Simulation summary

TaNbW2 [P2/m], -3% uniaxial strain along [100] by DFT-PBEsol => density of states within about 0.2 eV of the Fermi level 0.657 states/eV per atom, energy relative to the unstrained cell 11.12 meV/atom, uniaxial stress, positive in tension -7.913 GPa
ZnSiN2 [R3m], under uniaxial strain of -1.5% in the [11-20] direction by DFT-PBEsol => mean transverse strain 0.397 %
AlNaSiO4 [P63] by DFT-r2SCAN (remark: doubtful) => hole mass (harmonic mean over directions) 1.974 m_e
Sr2PbTi3O9 [P4/mmm], at 4 GPa by DFT-PBE => calculated smallest direct gap 2.150 eV
MgCs2H2F2 [I4/mmm], under uniaxial strain of +3% in the [001] direction by PET-MAD-S 1.6 (machine-learned potential) => volume 19.2 Å³ per atom
rock-salt PbSe [Fm-3m] by rev-vdW-DF2 (remark: without LO-TO splitting) => top optical phonon 49 cm⁻¹ [measured: zone-centre TO phonon 44 cm⁻¹ (300 K)]
MgCd3Te2Se2 [Pm] by DFT-r2SCAN (remark: doubtful: it includes the strain energy of another functional's geometry) => energy of formation -0.78 eV per atom
Sc-Cu-Al compound ScCu4Al8 [I4/mmm] by DFT-r2SCAN => density of states within about 0.4 eV of the Fermi level 0.257 states/eV per atom
FeTaS4 (iron tantalum sulfide) [Cmmm] by DFT-PBE => calculated band gap 0.00 eV
Nb-Al compound NbAl [Cmmm] by DFT-r2SCAN => density 5.965 g/cm³, mean distance to the nearest neighbour 2.783 Å, lattice constant a 4.029 Å, lattice constant b 12.95 Å, lattice constant c 3.839 Å
Ga5In3Te3Se5 [P3m1] by SevenNet-l3i5 (machine-learned potential) (remark: doubtful: it includes the strain energy of another functional's geometry) => energy of formation -0.43 eV per atom
CdZnTe2 [P3m1], -3% uniaxial strain along [11-20], other dimensions held by MACE-MPA-0 (machine-learned potential) => energy relative to the unstrained cell 5.928 meV/atom, uniaxial stress, positive in tension -1.950 GPa
VAsO5 [Pmn21], (001)-plane biaxial strain: -2.25% by PET-OMat-S+D3(BJ) (machine-learned potential) => energy relative to the unstrained cell 3.172 meV/atom, mean in-plane stress, positive in tension -1.671 GPa
NaCrO2 (sodium chromium oxide) [C2/m] by PET-OMat-S (machine-learned potential) (remark: doubtful) => bulk modulus 121 GPa
HfV3O8 (hafnium vanadium oxide) [Pmmm], (001)-plane biaxial strain: +4.5% by MACE-MPA-0 (machine-learned potential) => energy relative to the unstrained cell 62.49 meV/atom, mean in-plane stress, positive in tension 18.72 GPa
L12 Ag3Mg [Pm-3m] by CHGNet 0.3.0 (machine-learned potential) => shear modulus (Hill average) 13.66 GPa, Young's modulus (Hill average) 37.96 GPa, elastic constant C11 67.39 GPa, elastic constant C12 52.36 GPa, elastic constant C44 20.36 GPa, Poisson's ratio (Hill average) 0.390
ordered FeS0.5Se0.5 [P-6m2] by DFT-PBEsol => volume 12.7 Å³ per atom
Mn-Zn compound MnZn3 [P63/mmc], under uniaxial strain of -1% in the [1-100] direction by DFT-PBEsol => volume 13.2 Å³ per atom [measured: unstrained MnZn3 (Pm-3m): volume 14.38 Å³/atom (diffraction)]
Sc5GaN6 (scandium gallium nitride) [P2/m] by DFT-PBEsol => energy of formation -1.75 eV per atom
ZrSn2PtSe8 [C2/m], +4.5% shear strain between [001] and [010] by PBE0 => calculated band gap 1.39 eV
CdSnO2 (cadmium tin oxide) [P4mm], at the lattice parameters of MgSnO2 by r²SCAN+D3(BJ) => mean electron mass 0.33 electron masses
TlKPb2I6 (thallium potassium lead iodide) [P4/mmm] by DFT-PBEsol => volume 48.0 Å³ per atom
HfSi3C2Ge2 [P3m1] by DFT (LDA) => energy of formation 0.05 eV per atom
HfWN2 (hafnium tungsten nitride) [P-6m2] by LAK => density of states within about 0.2 eV of the Fermi level 0.391 states/eV per atom, mean Fermi velocity 6.230 10⁵ m/s